First-principles data

formula  measured  theory  V/N [A^3/atom]
zinc blende InSb  volume = 33.98 Å³/atom (diffraction)  TPSS  36